Ruddlesden-Popper Sr2TiO4 (I4/mmm)
functional: r2SCAN meta-GGA
electronic permittivity: 4.55
experiment: electronic permittivity 4.5 (powder, infrared reflectivity fit)

zincblende aluminum arsenide (F-43m), using the r2SCAN-rVV10 relaxed structure
functional: r2SCAN meta-GGA
electronic permittivity: 8.18
experiment: electronic permittivity 8.5

Bi3FeMo2O12 (C2/c)
functional: PBE+U
electronic permittivity: 5.83

TlCl (Pm-3m)
functional: r2SCAN+D3
remark: D3 may have made this false
electronic permittivity: 5.05
experiment: electronic permittivity 5.1 (table mostly at 300 K)